Compound	Symmetry	Case	Theory	Remark	Result	experiment
Ga$_{6}$LaSc	P4/mmm, #123	germanium at the gallium position (next to 8 Ga, 2 La and 2 Sc), substitution level 1/24	r²SCAN	doubtful: the cells may differ in a second way, such as a distortion that only some of them made, so their differences needn't come from the stated change	lattice constant a 4.261 Å; c-axis length 8.615 Å; relative change in volume per atom 0.219 %	-
Al$_{2}$GaN$_{5}$Sc$_{2}$	R3m, #160	germanium at the aluminum position (site 2 of 2), substitution level 1/8	HSE	-	substitutional energy 4.47 eV	-
AlBa$_{2}$Mg$_{3}$	R-3m, #166	neutral native magnesium interstitial, 24-atom simulation cell	DFT-LDA	-	DOS within ~0.4 eV of E$_{F}$ 0.723 states/eV per atom	-
AgGa$_{4}$Ir$_{3}$Sr$_{2}$	P-4m2, #115	neutral interstitial oxygen, 30-atom simulation cell	r²SCAN	-	displacement d$_{max}$ of the most displaced host atom 0.314 Å	-
ordered Rb$_{0.5}$K$_{2.5}$P	P3m1, #156	-	PET-OMAD-S (machine-learned potential)	-	cell volume per atom 34.9 Å³/atom	-
InO$_{3}$Y	P6$_{3}$cm, #185	palladium at the indium position, substitution level 1/6	HSE	-	lattice constant a 6.287 Å; c-axis length 12.15 Å; average nearest-neighbor distance at the 5-coordinate dopant site 2.068 Å; relative change in volume per atom -0.839 %	-
CSbTi$_{2}$(11-20) slab	R-3m, #166	8.0 Å thick	HSE	-	electron work function 4.00 eV	-
AsLaPt(110) slab	I4$_{1}$md, #109	8.9 Å thick	DFT-LDA	-	electron work function 3.90 eV	-
HfRuGe	Cc	Bi substituting for Ge (next to 3 Hf and 6 Ru), 1 in 12	BEEF-vdW	doubtful: it includes the strain energy of another functional's geometry	substitutional energy 2.37 eV	-
ordered Cd$_{0.75}$Zn$_{0.25}$S	Pm, #6	-	DFT-LDA	-	calculated widest gap in the density of states around E$_{F}$ 0.889 eV; calculated ε(lowest unoccupied) − ε(highest occupied) 0.889 eV	-
AgNRhSr$_{2}$	P4/mmm, #123	-	r²SCAN	-	cell volume per atom 22.2 Å³/atom	-
CuAlTe2	I-42d	Mn substituting for Cu, 1 in 8	r²SCAN	-	total spin magnetic moment of the cell 4.072 μB; max. atomic spin moment m$_{s}$ 4.006 μB	-
MgSiO3 post-perovskite	Cmcm	Pb substituting for Si, 1 in 6	HSE	doubtful: it includes the strain energy of another functional's geometry	substitutional energy 7.97 eV	-
SrTl(110) slab	Pm-3m, #221	8.5 Å thick	GGA-PBEsol	-	DOS within ~0.2 eV of E$_{F}$ 0.835 states/eV per atom	-
Zr3PdZn2	P4/mmm	-	r²SCAN	-	DOS within ~0.2 eV of E$_{F}$ 0.750 states/eV per atom	-
rhombohedral Al$_{4}$C$_{3}$	-	copper at the aluminum position (site 2 of 2), substitution level 1/16	DFT-LDA	-	calculated widest gap in the density of states around E$_{F}$ 1.837 eV; calculated ε(lowest unoccupied) − ε(highest occupied) 0.000 eV	undoped Al4C3 (R-3m): band gap 3.0 eV (approximate value)
AlAuTi	P-6m2, #187	-	PET-OMat-S (machine-learned potential)	-	cell volume per atom 16.8 Å³/atom	-
PtTa$_{3}$	Pm-3n, #223	-	mBEEF	-	formation energy from the elements -0.49 eV atom⁻¹	-
Al$_{2}$HgSe$_{2}$Te$_{2}$	P1, #1	-	vdW-DF3-opt1	doubtful	reciprocal of the direction-averaged inverse hole effective mass 0.842 m_0	-
Ru2PtAl3	Cmmm	(100) surface, 8.4 Å film	GGA-PBEsol	-	electron work function 4.92 eV	-
MgB	R-3m	(11-20) surface, 9.4 Å film	HSE	-	calculated band gap 0.00 eV	-
cassiterite (O$_{2}$Sn)	-	selenium at the oxygen position, substitution level 1/16	M08-HX	-	calculated widest gap in the density of states around E$_{F}$ 4.836 eV; calculated ε(lowest unoccupied) − ε(highest occupied) 4.836 eV	undoped O2Sn (P42/mnm): band gap 3.6 eV (300 K, optical)
Hg$_{2}$In$_{3}$P$_{3}$S$_{3}$Zn	Cm, #8	-	GGA-PBEsol	-	calculated band gap 0.29 eV	-
WGe2	Pnma	(001) surface, 12.8 Å film	PET-OMat-S (machine-learned potential)	-	surface energy σ 2.03 J/m2	-